First-principles data

## half-Heusler ScNiBi [F4̄3m, no. 216]
r2SCAN results
mean atomic volume: 20 A^3/atom

## MoPt2-type VPt₂
r2SCAN results
mean atomic volume: 15 A^3/atom
experiment: volume 14.39 Å³/atom (diffraction)

## GdTaGe [P4/nmm, no. 129]
r2SCAN results
mean atomic volume: 21 A^3/atom

## Ba₈IrO₂ [C2/m, no. 12]
r2SCAN results
mean atomic volume: 50 A^3/atom

## ScWB₃ [Cmcm, no. 63]
r2SCAN results
mean atomic volume: 10 A^3/atom

## CaTaO₂N [Pmc2₁, no. 26]
r2SCAN+rVV10 results
mean atomic volume: 12 A^3/atom

## spinel MnFe₂O₄ [Fd3̄m, no. 227]
r2SCAN+U+rVV10 results
mean atomic volume: 11 A^3/atom
experiment: volume 10.96 Å³/atom (diffraction)

## Y₁₂Ni₆In [Im3̄, no. 204]
r2SCAN+rVV10 results
mean atomic volume: 24 A^3/atom

## beta-AgGaO₂
HSE06 results
mean atomic volume: 14 A^3/atom
experiment: volume 13.59 Å³/atom (293 K, diffraction)

## CaPdIn [Pnma, no. 62]
r2SCAN results
mean atomic volume: 23 A^3/atom

## LiSi₂N₃ [Cmc2₁, no. 36]
r2SCAN results
mean atomic volume: 10 A^3/atom

## Rb₂NaYCl₆ [Fm3̄m, no. 225]
r2SCAN results
mean atomic volume: 30 A^3/atom

## La₈TaV₇O₃₂ [P1, no. 1]
HSE06 results
mean atomic volume: 14 A^3/atom

## Sc2HfN3 [C2/m]
r2SCAN+rVV10 results
mean atomic volume: 11 A^3/atom

## BiAsSe₃ [R3m, no. 160]
optB86b-vdW results
mean atomic volume: 26 A^3/atom

## Ba₅Rh₂ [C2/c, no. 15]
r2SCAN results
mean atomic volume: 39 A^3/atom